PET-OMATPES (a learned potential that was trained on r2SCAN), at its own relaxed structure and not DFT's gives L12 PdCu3 [Pm-3m] a volume per atom of 12.4 Å³/atom. When it is measured, the volume is 12.56 Å³/atom (diffraction).
HSE06+D3 gives TiOCl [Pmmn] a theoretical smallest direct band-gap energy Eg,dir of 2.30 eV. In the lab, TiOCl (Pmmn) shows a band gap of 1.8 eV (bulk).
r2SCAN+D4 predicts that zinc-blende InP has a frequency of the q = 0 transverse optical mode of 300 cm^-1. In the lab, InP (F-43m) shows a zone-centre TO phonon of 305 cm⁻¹ (two-phonon infrared absorption).
revPBE gives NdB6 [Pm-3m] a C33 of 448 GPa, a C44 of 63.5 GPa and a C66 of 63.5 GPa. In the lab, it shows a C44 of 59 GPa (single crystal, 200 K, ultrasonic).
MACE-MPA-0 (a learned potential that was trained on PBE), at its own relaxed structure and not DFT's predicts that Na2Ti3O7 [P21/m] has a ΔEf of -2.70 eV/atom. Measurements on it find a formation enthalpy of -3482 kJ/mol (298 K, Kubaschewski's thermochemical tables).
optB88-vdW gives D024 HfPd3 [P63/mmc] a volume per atom of 16.1 Å³/atom. Measurements on it find a volume of 15.57 Å³/atom (diffraction).
SCAN predicts that LaPdBi [F-43m] has a polycrystalline shear modulus G of 37.7 GPa, an aggregate Young's modulus of 97.5 GPa, an isotropic Poisson ratio ν of 0.295, a C11 of 143 GPa, a C12 of 47.0 GPa and a C13 of 47.0 GPa. Experimentally, LaPdBi (F-43m) has a Young's modulus of 83 GPa (half-Heusler, polycrystal, spark plasma sintered, PEM).
rev-vdW-DF2 predicts that stibnite Sb2S3 [Pnma] has a P-wave velocity of 3.37 km/s, a shear sound velocity of 1.90 km/s and a T_Debye of 209 K. As measured, it has a Debye temperature of 310 K (orthorhombic).
B3LYP predicts that Co2VGa [Fm-3m] has an a-axis length of 5.805 Å. Experiment gives Co2VGa (Fm-3m) a = 5.779 Å (Heusler).
PBE0 predicts that B1 NbC (remark: the same as its TO mode, since it is a metal in this method) has a νLO(Γ) of 549 cm^-1.
vdW-DF-cx gives UO2 [Fm-3m] a net spin moment of 0.67 Bohr magnetons per atom.
revTPSS predicts that scheelite-type SrMoO4 has a volume per atom of 14.7 Å³/atom. Experimentally, it has a volume of 14.71 Å³/atom (diffraction).
PBE+D3 predicts that NaIn(TeO3)2 [Pbca] has a volume per atom of 15.1 Å³/atom. When it is measured, the volume is 14.96 Å³/atom (298 K, diffraction).
CAM-B3LYP gives Pb4V2O4(Se2O5)(SeO3)4 [Fdd2] (single point on the r2SCAN geometry) a theoretical Eg of 6.63 eV.
r²SCAN gives tetragonal CsPb2Br5 an a-axis length of 8.529 Å and a unit-cell parameter c of 15.548 Å. In experiments on it, a = 8.48, c = 15.25 Å (body-centered tetragonal, 300 K).
revPBE+D3 predicts that Os2Si3 [Pbcn] has a ΔEf of -0.57 eV/atom. Experimentally, it has a formation enthalpy of -49.5 kcal/mol (298 K).